Calculated properties

tetragonal SiGe2N4 (I-42d, tetragonal), -1.5% biaxial strain in the (001) plane; WC; volume: 10.7 Å³ per atom
hexagonal CrHI (P6_3/mmc, hexagonal); SevenNet-0 (machine-learned potential); volume: 21.3 Å³ per atom
MgZn5Se6 (Pmm2); GGA-PBE (remark: doubtful: the cell isn't fully relaxed); volume: 24.4 Å³ per atom
tetragonal ordered Ge0.75Sn0.25 (P-4m2, tetragonal); GGA-PBEsol; volume: 25.8 Å³ per atom
orthorhombic ordered TiIn0.25Al0.75 (Cmmm, orthorhombic); r²SCAN; volume: 16.8 Å³ per atom
rhombohedral LaLuO3 (R-3c, rhombohedral); MACE-MPA-0 (machine-learned potential); volume: 14.8 Å³ per atom
Ga2AlAs3 (I-4m2); r²SCAN; volume: 22.8 Å³ per atom
tetragonal FePd3PtNi3 (P-4m2, tetragonal); GGA-PBE; volume: 13.4 Å³ per atom
rhombohedral In5Sb4Bi (R3m, rhombohedral), +0.75% uniaxial strain along [0001]; GGA-PBEsol; volume: 35.5 Å³ per atom
orthorhombic Fe3Co5 (Pmm2, orthorhombic), -0.8% biaxial strain in the (010) plane; PET-OMat-S (machine-learned potential); volume: 9.9 Å³ per atom
monoclinic IrCo2NiSi8 (C2/m, monoclinic); MACE-MPA-0 (machine-learned potential); volume: 13.7 Å³ per atom
trigonal NbWSe4 (P-3m1, trigonal), -0.8% biaxial strain in the (0001) plane; GFN1-xTB (tight binding); volume: 18.1 Å³ per atom
hexagonal NaB (P6_3/mmc, hexagonal); PET-OMAD-S (machine-learned potential); volume: 14.9 Å³ per atom
hexagonal ordered W0.8Mo0.2N (P-6m2, hexagonal), +0.5% uniaxial strain along [0001]; MACE-MPA-0 (machine-learned potential); volume: 9.9 Å³ per atom
tetragonal Ga2NP (P-4m2, tetragonal); GGA-PBEsol; volume: 15.7 Å³ per atom
SiO2 (P6222), +1.5% biaxial strain in the (10-10) plane; GGA-PBEsol; volume: 14.1 Å³ per atom; vs experiment: unstrained SiO2 (P6222): volume = 13.23 Å³/atom (diffraction)
orthorhombic ZrW3Si2Ge2 (Pmm2, orthorhombic); GGA-PBEsol; volume: 15.8 Å³ per atom
trigonal NbMoN2 (P-3m1, trigonal), -3% uniaxial strain along [0001]; PET-OMat-S (machine-learned potential); volume: 10.5 Å³ per atom
monoclinic CoPt2NiSi4 (Pm, monoclinic); MACE-MPA-0 (machine-learned potential); volume: 13.6 Å³ per atom
tetragonal TbCoGa5 (P4/mmm, tetragonal), +3.6% biaxial strain in the (100) plane; PET-OMat-S (machine-learned potential); volume: 18.4 Å³ per atom
B2 MgAu; r²SCAN; volume: 17.4 Å³ per atom; vs experiment: volume = 17.48 Å³/atom (diffraction)
orthorhombic ordered SrHf0.5Ti0.5O3 (Amm2, orthorhombic), -1.2% uniaxial strain along [100]; MACE-MPA-0 (machine-learned potential); volume: 13.4 Å³ per atom
Sb (R-3m); rev-vdW-DF2; volume: 29.7 Å³ per atom; vs experiment: Sb (Pm-3m): volume = 31.55 Å³/atom (diffraction)
cubic ordered Cd0.25Zn0.75Se (P-43m, cubic); MACE-MPA-0+D3(BJ) (machine-learned potential); volume: 24.2 Å³ per atom